| Crystal | Space group | Case | Functional | Remark | Result | observed |
|---|---|---|---|---|---|---|
| orthorhombic Mn₂GeTe₄ | Pnma | - | r2SCAN | - | E_f -0.3 eV/atom | - |
| monoclinic HgCd₂ZnSb₄ | Pc | - | HSE06 | - | calculated band gap 0.3 eV | - |
| tetragonal TlAlGe₂O₆ | I4₁/a | - | HSE06 | - | calculated band gap 5.7 eV | - |
| rhombohedral Ca₂Y₆SbSe₇ | R3̄m | - | r2SCAN | - | total magnetic moment per atom 0.0 Bohr magnetons per atom | - |
| orthorhombic SnGeO₄ | Cmmm | - | an optimally tuned hybrid with spin-orbit coupling | - | calculated band gap 3.7 eV | - |
| rhombohedral NaHoTe₂ | R3̄m | carriers: electrons | full matrix elements in PBEsol, on HSE06's bands | - | electron mobility calculated with full electron–phonon matrix elements 66 cm²/Vs | - |
| cubic TiTa₃V₂C | Fd3̄m | - | r2SCAN | - | total magnetic moment per atom 0.0 Bohr magnetons per atom | - |
| orthorhombic LiBa₂SrGaP₂H₂S | Pmm2 | - | SCAN | - | volumetric mass density 4.27 g/cm³ | - |
| orthorhombic Pb₂HfSe₄ | Pbam | - | r2SCAN+rVV10 | - | V/N 28 A^3/atom | - |
| rhombohedral chromium diboride | R3̄m | - | PBEsol | - | V/N 8 A^3/atom | CrB2 (P6/mmm): volume 7.82 Å³/atom (diffraction) |
| cubic TbTeF | P2₁3 | - | r2SCAN | - | elastic shear modulus 24 GPa; modulus of elasticity 63 GPa | - |
| rhombohedral Sr₇LaPt₂ | R3̄m | - | r2SCAN, from the optical spectrum | - | free-carrier plasma energy 1.83 eV | - |
| LiIn2Pb | P4/mmm | (112) surface | r2SCAN | - | surface energy per unit area 0.4 J m-2 | - |
| cubic VFe₃ | Fm3̄m | - | revTPSS | - | V/N 11 A^3/atom | - |
| rhombohedral BiInGe₂Te₆ | R3 | - | r2SCAN+rVV10 | - | incompressibility 25 GPa | - |
| Sb4As3Se | Pm | - | r2SCAN+rVV10 | - | volumetric mass density 6.39 g/cm³; formation energy with respect to competing phases 76 meV per atom; atomisation energy per atom 2.88 eV/atom; density of states at the Fermi energy 0.36 per eV per atom | - |
| monoclinic Fr₂Si₄O₉ | C2/m | - | r2SCAN | - | volumetric mass density 4.33 g/cm³; formation energy with respect to competing phases -5 meV per atom | - |
| monoclinic Ba₄SrFeTa₂O₁₂ | Cm | - | r2SCAN+U | the magnetic order is undecided | total magnetic moment per atom 0.2 Bohr magnetons per atom | - |
| tetragonal LaCoBN | P4/nmm | - | r2SCAN | - | elastic shear modulus 78 GPa; modulus of elasticity 204 GPa | - |
| ZnSc8Ti9N18 | C2/m | - | r2SCAN | - | reflectivity difference ΔR between polarisations at λ = 633 nm 8 points; imaginary part of the interband dielectric function averaged over 800–2500 nm 9.2; ⟨σ_abs⟩/V over the 700–1350 nm band for a small sphere in H₂O 23.4 μm² per μm³; ⟨σ_abs⟩/V over the 400–700 nm band for a small sphere in H₂O 14.0 μm² per μm³ | - |
| rhombohedral CaCoAl₄As₂ | R3̄m | - | r2SCAN | - | volumetric mass density 3.94 g/cm³; formation energy with respect to competing phases 27 meV per atom; atomisation energy per atom 4.05 eV/atom; density of states at the Fermi energy 0.13 per eV per atom | - |
| orthorhombic CuCdAl₃P₂Se₃ | Imm2 | temperature: 300 | Boltzmann equation in PET-MAD, on a structure that the potential relaxed and DFT didn't | - | relative coherence contribution to the lattice thermal conductivity at 300 K (BTE, machine-learned potential) 4.31 %; τ_4ph⁻¹/τ_tot⁻¹ for heat-carrying phonons at T = 300 K (machine-learned potential, Boltzmann equation) 17.5 %; MLIP-BTE mean free path Λ_50 at 50% thermal conductivity accumulation at 300 K 13.1 nm; a-axis lattice thermal conductivity at 300 K (BTE, machine-learned potential) 4.33 W m⁻¹ K⁻¹; phononic thermal conductivity κ_ph parallel to the crystallographic b axis at 300 K from the BTE with a machine learning potential (MLP) 4.39 W m⁻¹ K⁻¹; κ_L along c at 300 K (MLIP-BTE) 1.35 W m⁻¹ K⁻¹ | - |
| monoclinic Mo₂P₂O₁₁ | Cm | - | r2SCAN+U | - | V/N 13 A^3/atom | Mo2P2O11 (Pnma): volume 13.79 Å³/atom (diffraction) |
| triclinic Be₃Sn₂P₄Se | P1 | - | r2SCAN | - | calculated band gap 1.4 eV | - |
| tetragonal KZnAl₂As₃ | P4₂/mmc | temperature: 300 | Boltzmann equation in PET-MAD, on a structure that the potential relaxed and DFT didn't | - | Tr(κ_L)/3 at 300 K (BTE, ML interatomic potential) 2.95 W m⁻¹ K⁻¹; largest principal value of the lattice thermal conductivity tensor at 300 K (machine learning interatomic potential, phonon BTE) 3.17 W m⁻¹ K⁻¹; lattice thermal conductivity along the least conductive direction at 300 K (BTE, machine-learned potential) 2.85 W m⁻¹ K⁻¹; lattice thermal conductivity anisotropy ratio κ_max/κ_min at 300 K (BTE, machine-learned potential) 1.11; mean phonon thermal conductivity κ_ph at 300 K for isotopically pure material (Boltzmann transport, machine-learned force field) 2.98 W m⁻¹ K⁻¹; mode-averaged relative phonon linewidth ⟨Γ/ω⟩ (MLFF + BTE, 300 K) 1.75 % | - |
| Be3Al2SiS8 | P-4 | - | HSE06 | - | calculated smallest direct band-gap energy E_g,dir 3.70 eV | - |
| rhombohedral ZnIn₃As₃Te | R3m | - | r2SCAN+rVV10 | - | formation energy with respect to competing phases 30 meV per atom | - |
| tetragonal Cd₄BeS₅ | I4̄ | - | HSE06 | - | calculated band gap 2.6 eV | - |
| chalcopyrite zinc silicon phosphide | - | - | HSE06 with spin-orbit coupling where it matters | - | m_e* 0.35 m₀ | electron mass 0.11 m_e |
| GdZr2Ni2RuSb3 | P3m1 | - | HSE06 | - | calculated smallest direct band-gap energy E_g,dir 0.84 eV | - |
| LaGeAsO6 | P312 | - | r2SCAN | - | volumetric mass density 5.74 g/cm³; formation energy with respect to competing phases 47 meV per atom; atomisation energy per atom 5.38 eV/atom | - |
| tetragonal thallium metaphosphate | P4̄2₁c | - | r2SCAN | - | incompressibility 26 GPa | - |